| Formula | Symmetry | System | Functional | Remark | Result | experiment |
|---|---|---|---|---|---|---|
| B1 indium(III) nitride (001) | - | 7.0 Å slab | revPBE | - | D(E) averaged from about 0.2 eV below to about 0.2 eV above E_F 0.107 states/eV per atom | - |
| zirconium(IV) telluride (ZrTe2) | P-3m1 | - | LDA+SOC | - | D(E) averaged from about 0.2 eV below to about 0.2 eV above E_F 0.361 states/eV per atom; Fermi velocity averaged over the Fermi surface 5.013 10⁵ m/s | - |
| Au3CuSn4 | C2/m | (100) surface, 16.1 Å film | PBEsol+D3(BJ) | - | D(E) averaged from about 0.2 eV below to about 0.2 eV above E_F 0.440 states/eV per atom | - |
| rock-salt ZrN | Fm-3m | (110) surface, 11.2 Å film | LDA | - | D(E) averaged from about 0.2 eV below to about 0.2 eV above E_F 0.405 states/eV per atom | - |
| nickel disilicide (NiSi2) | Fm-3m | - | GGA-PBE | - | D(E) averaged from about 0.2 eV below to about 0.2 eV above E_F 0.296 states/eV per atom; Fermi velocity averaged over the Fermi surface 6.689 10⁵ m/s | - |
| Li4Ag2InBi (11-20) | R3m | 11.6 Å slab | GGA-PBEsol | - | D(E) averaged from about 0.2 eV below to about 0.2 eV above E_F 0.290 states/eV per atom | - |
| ordered TiSi0.5Ge0.5 (100) | Pmn2_1 | 5.5 Å slab | r²SCAN | - | D(E) averaged from about 0.2 eV below to about 0.2 eV above E_F 0.448 states/eV per atom | - |
| CaAl2C2 | P2/m | - | r2SCAN+D3(BJ) | - | D(E) averaged from about 0.2 eV below to about 0.2 eV above E_F 0.262 states/eV per atom | - |
| rock-salt lanthanum monoarsenide (110) | - | 19.7 Å slab | r²SCAN | - | D(E) averaged from about 0.2 eV below to about 0.2 eV above E_F 0.132 states/eV per atom | - |
| metallic lithium (Li) | Fm-3m | (001) face, 12.9 Å slab | GGA-PBE | - | D(E) averaged from about 0.2 eV below to about 0.2 eV above E_F 0.507 states/eV per atom | - |
| WReS4 | C2/m | freestanding sheet, thickness of 2 layers | r2SCAN+D3(BJ) | - | D(E) averaged from about 0.2 eV below to about 0.2 eV above E_F 0.458 states/eV per atom | - |
| Sr2Pt2Cd (100) | Immm | 9.1 Å slab | GGA-PBE | - | D(E) averaged from about 0.2 eV below to about 0.2 eV above E_F 0.466 states/eV per atom | - |
| Zr2Fe | I4/mcm | (101) surface, 8.3 Å film | GGA-PBEsol | - | D(E) averaged from about 0.2 eV below to about 0.2 eV above E_F 1.264 states/eV per atom | - |
| beta-iron monoboride | - | - | r²SCAN | - | D(E) averaged from about 0.2 eV below to about 0.2 eV above E_F 0.569 states/eV per atom; degree of spin polarisation around E_F -40.36 %; highest spin moment of any atom 1.997 μB | ordered moment = 1.1 μB (for Fe, 4 K, magnetisation) |
| InGa3C3 (11-20) | P-6m2 | 5.2 Å slab | WC | - | D(E) averaged from about 0.2 eV below to about 0.2 eV above E_F 0.442 states/eV per atom | - |
| CuZr2 | - | film with its surfaces parallel to the (001) planes, ~11 Å thick, outermost Zr replaced by Hf | optB86b-vdW | - | D(E) averaged from about 0.2 eV below to about 0.2 eV above E_F 1.354 states/eV per atom; degree of spin polarisation around E_F -1.10 %; highest spin moment of any atom 0.471 μB | - |
| HfWNi4 (100) | C2/m | 11.7 Å slab | GGA-PBEsol | - | D(E) averaged from about 0.2 eV below to about 0.2 eV above E_F 0.694 states/eV per atom | - |
| orthorhombic platinum monogermanide (100) | - | 11.5 Å slab | GGA-PBE | doubtful | D(E) averaged from about 0.2 eV below to about 0.2 eV above E_F 0.314 states/eV per atom | - |
| Ag2GaSn | P-6m2 | - | r²SCAN | - | D(E) averaged from about 0.2 eV below to about 0.2 eV above E_F 0.361 states/eV per atom | - |
| Ba2TiNbS6 (10-10) | P-3m1 | 17.3 Å slab | GGA-PBE | - | D(E) averaged from about 0.2 eV below to about 0.2 eV above E_F 0.107 states/eV per atom | - |
| ordered NiGe0.5Si0.5 (110) | Pmm2 | 11.4 Å slab | GGA-PBE | - | D(E) averaged from about 0.2 eV below to about 0.2 eV above E_F 0.260 states/eV per atom | - |
| GeSi4C (11-20) | P3m1 | 7.3 Å slab | r²SCAN | - | D(E) averaged from about 0.2 eV below to about 0.2 eV above E_F 0.173 states/eV per atom | - |
| BaMg2 | - | film with its surfaces parallel to the (10-10) planes, ~11 Å thick, outermost Mg replaced by Cd | vdW-DF-C09 | - | D(E) averaged from about 0.2 eV below to about 0.2 eV above E_F 0.838 states/eV per atom | - |
| fcc cobalt metal (111) | - | 18.3 Å slab | GGA-PBE | - | D(E) averaged from about 0.2 eV below to about 0.2 eV above E_F 1.102 states/eV per atom; degree of spin polarisation around E_F -72.74 %; highest spin moment of any atom 1.730 μB | - |